compound; space group; system; experiment; theory; remark; result
SrAlSiH; No. 156; biaxially strained by -0.75% in the (0001) plane; -; PBEsol on HSE06 bands + spin-orbit coupling; doubtful; "electron mobility at 300 K (mean over directions) 144.8 cm²/(V s); electron mobility at 300 K (in the strained plane, on average) 200.1 cm²/(V s); electron mobility at 300 K (normal to the strained plane) 34.10 cm²/(V s)"
zinc-blende BeS; F-43m; at 9 GPa; -; PBEsol on HSE06 bands + spin-orbit coupling; -; "electron mobility at 300 K (mean over directions) 897.7 cm²/(V s); hole mobility at 300 K (mean over directions) 233.1 cm²/(V s)"
rutile SnO₂; -; biaxially strained by -2.4% in the (001) plane; SnO2 (rutile, P42/mnm): electron mobility 240 cm²/(V s) (highest reported, undoped); PBEsol on HSE06 bands + spin-orbit coupling; -; "electron mobility at 300 K (mean over directions) 312.2 cm²/(V s); electron mobility at 300 K (in the strained plane, on average) 267.5 cm²/(V s); electron mobility at 300 K (normal to the strained plane) 401.5 cm²/(V s)"
T2-MgAl₂C₂; -; -; -; PBEsol on HSE06 bands + spin-orbit coupling; -; "electron mobility at 300 K (mean over directions) 224.5 cm²/(V s); electron mobility at 300 K (in the basal plane) 232.0 cm²/(V s); electron mobility at 300 K (along c) 209.5 cm²/(V s); electron mobility at 300 K (in the strained plane, on average) 220.8 cm²/(V s); electron mobility at 300 K (normal to the strained plane) 232.0 cm²/(V s); hole mobility at 300 K (mean over directions) 55.44 cm²/(V s)"
3C-SiC; F-43m; -0.8% uniaxial strain along [110]; "unstrained SiC (3C, F-43m): hole mobility 0.004 m²/(V s) (300 K); unstrained SiC (F-43m): electron mobility 800 cm²/(V s) (295 K, Hall mobility)"; PBEsol on HSE06 bands + spin-orbit coupling; -; "electron mobility at 300 K (mean over directions) 2175 cm²/(V s); electron mobility at 300 K (along the stress) 1867 cm²/(V s); electron mobility at 300 K (across the stress, on average) 2329 cm²/(V s); hole mobility at 300 K (mean over directions) 283.0 cm²/(V s); hole mobility at 300 K (along the stress) 556.0 cm²/(V s); hole mobility at 300 K (across the stress, on average) 146.6 cm²/(V s)"
B₃N₂P; No. 119; biaxially strained by -1% in the (100) plane; -; PBEsol on HSE06 bands + spin-orbit coupling; -; "electron mobility at 300 K (mean over directions) 529.7 cm²/(V s); electron mobility at 300 K (in the strained plane, on average) 559.0 cm²/(V s); electron mobility at 300 K (normal to the strained plane) 471.1 cm²/(V s); hole mobility at 300 K (in the strained plane, on average) 289.4 cm²/(V s)"
MgHgS₂; No. 115; biaxially strained by +2% in the (001) plane; -; PBEsol on HSE06 bands + spin-orbit coupling; doubtful; "electron mobility at 300 K (mean over directions) 222.0 cm²/(V s); electron mobility at 300 K (in the strained plane, on average) 225.4 cm²/(V s); electron mobility at 300 K (normal to the strained plane) 215.1 cm²/(V s)"
wurtzite InN; P63mc; +4.5% biaxial strain in the (0001) plane; "InN (wurtzite, P63mc): electron mobility 3200 cm²/(V s) (298 K, low doping); unstrained InN (wurtzite, P63mc): hole mobility 30 cm²/(V s) (300 K)"; PBEsol on HSE06 bands + spin-orbit coupling; -; "electron mobility at 300 K (mean over directions) 5257 cm²/(V s); electron mobility at 300 K (in the strained plane, on average) 5794 cm²/(V s); electron mobility at 300 K (normal to the strained plane) 4183 cm²/(V s); hole mobility at 300 K (mean over directions) 83.60 cm²/(V s); hole mobility at 300 K (in the strained plane, on average) 46.83 cm²/(V s); hole mobility at 300 K (normal to the strained plane) 157.1 cm²/(V s)"
2H-AlP; -; -; "AlP (phase not stated): electron mobility 80 cm²/(V s) (300 K, Hall mobility, relatively pure samples), electron mobility 80 cm²/(V s) (300 K, maximum (intrinsic or purest) value); AlP (zincblende, F-43m): electron mobility 80 cm²/(V s) (300 K, intrinsic)"; PBEsol on HSE06 bands + spin-orbit coupling; -; "electron mobility at 300 K (mean over directions) 306.8 cm²/(V s); electron mobility at 300 K (in the basal plane) 398.1 cm²/(V s); electron mobility at 300 K (along c) 124.0 cm²/(V s); hole mobility at 300 K (mean over directions) 99.59 cm²/(V s); hole mobility at 300 K (in the basal plane) 110.4 cm²/(V s); hole mobility at 300 K (along c) 77.97 cm²/(V s)"
2H-SnS₂; No. 164; pressure: 1 GPa; "SnS2 (P-3m1): electron mobility 18 cm²/(V s) (Hall mobility, n-type), electron mobility 46 cm²/(V s) (single crystal, 298 K, n-type, vapor transport, annealed 500 C in sulfur); SnS2 (P-3m1) at ambient pressure: electron mobility 51.5 cm²/(V s) (295 K, Hall mobility, highest value in a review's table)"; PBEsol on HSE06 bands + spin-orbit coupling; -; "electron mobility at 300 K (mean over directions) 99.23 cm²/(V s); electron mobility at 300 K (in the basal plane) 98.03 cm²/(V s); electron mobility at 300 K (along c) 101.6 cm²/(V s); hole mobility at 300 K (mean over directions) 26.74 cm²/(V s); hole mobility at 300 K (in the basal plane) 8.963 cm²/(V s); hole mobility at 300 K (along c) 62.29 cm²/(V s)"
rutile GeO₂; -; biaxially strained by +0.75% in the (001) plane; -; PBEsol on HSE06 bands + spin-orbit coupling; -; "electron mobility at 300 K (mean over directions) 379.3 cm²/(V s); electron mobility at 300 K (in the strained plane, on average) 335.4 cm²/(V s); electron mobility at 300 K (normal to the strained plane) 467.2 cm²/(V s)"
cubic InP; No. 216; biaxially strained by -1% in the (110) plane; "InP (cubic, -43m, F-43m): electron mobility 4600 cm²/(V s) (300 K, undoped); unstrained InP (F-43m): hole mobility 150 cm²/(V s) (295 K)"; PBEsol on HSE06 bands + spin-orbit coupling; -; "electron mobility at 300 K (mean over directions) 3655 cm²/(V s); electron mobility at 300 K (in the strained plane, on average) 3607 cm²/(V s); electron mobility at 300 K (normal to the strained plane) 3751 cm²/(V s); hole mobility at 300 K (mean over directions) 222.2 cm²/(V s); hole mobility at 300 K (in the strained plane, on average) 284.5 cm²/(V s); hole mobility at 300 K (normal to the strained plane) 97.49 cm²/(V s)"
HfSiC₂; No. 156; uniaxially strained by -2.4% along [11̄00]; -; PBEsol on HSE06 bands + spin-orbit coupling; doubtful; "electron mobility at 300 K (mean over directions) 535.6 cm²/(V s); electron mobility at 300 K (along the stress) 736.3 cm²/(V s); electron mobility at 300 K (across the stress, on average) 435.3 cm²/(V s)"
sphalerite ZnTe; -; uniaxially strained by +1% along [111]; "unstrained ZnTe (zinc blende, F-43m): hole mobility 100 cm²/(V s) (approximate); unstrained ZnTe (zincblende, F-43m): electron mobility 340 cm²/(V s) (300 K)"; PBEsol on HSE06 bands + spin-orbit coupling; -; "electron mobility at 300 K (mean over directions) 1410 cm²/(V s); electron mobility at 300 K (along the stress) 1441 cm²/(V s); electron mobility at 300 K (across the stress, on average) 1394 cm²/(V s); hole mobility at 300 K (mean over directions) 193.3 cm²/(V s); hole mobility at 300 K (along the stress) 112.9 cm²/(V s); hole mobility at 300 K (across the stress, on average) 233.6 cm²/(V s)"
ScInN₂; No. 115; biaxially strained by +1% in the (001) plane; -; PBEsol on HSE06 bands + spin-orbit coupling; -; "electron mobility at 300 K (mean over directions) 625.4 cm²/(V s); electron mobility at 300 K (in the strained plane, on average) 685.2 cm²/(V s); electron mobility at 300 K (normal to the strained plane) 505.8 cm²/(V s); hole mobility at 300 K (mean over directions) 41.32 cm²/(V s); hole mobility at 300 K (in the strained plane, on average) 38.86 cm²/(V s); hole mobility at 300 K (normal to the strained plane) 46.23 cm²/(V s)"
zinc-blende GaSb; F-43m; at 2 GPa; "GaSb (cubic, F-43m) at ambient pressure: electron mobility 4000 cm²/(V s) (300 K); GaSb (zinc blende, F-43m) at ambient pressure: hole mobility 680 cm²/(V s)"; PBEsol on HSE06 bands + spin-orbit coupling; -; "electron mobility at 300 K (mean over directions) 1563 cm²/(V s); hole mobility at 300 K (mean over directions) 1081 cm²/(V s)"